{"formula": "trigonal Cu₂GaScO₄", "sg": "#164", "case": "lattice fixed to that of Cu₂GaAlO₄", "xc": "MACE-MPA-0 (machine-learned potential)", "G_VRH [GPa]": 44.49, "Hill-averaged Young's modulus [GPa]": 125.1, "C11 [GPa]": 286.1, "C12 [GPa]": 142.2, "C13 [GPa]": 174.3, "C33 [GPa]": 552.7}
{"formula": "C", "sg": "Fd-3m", "xc": "PET-OMat-S (machine-learned potential)", "G_VRH [GPa]": 493.2, "Hill-averaged Young's modulus [GPa]": 1066, "energy relative to the R3̄ phase [meV per atom]": -820.7, "polycrystalline Poisson's ratio ν (Hill average)": 0.081, "theoretical Vickers hardness (Hv, empirical model) [GPa]": 74.47, "aggregate compressional wave velocity VP [km/s]": 17.59, "expt.": "shear modulus = 532.6 GPa (diamond, single crystal, GHz-ultrasonic interferometry), Young's modulus = 1100 GPa (diamond, bulk), Poisson's ratio = 0.07 (diamond, CVD), Knoop hardness = 68.65 GPa (diamond, natural), longitudinal speed of sound = 18000 m/s (diamond, average value)"}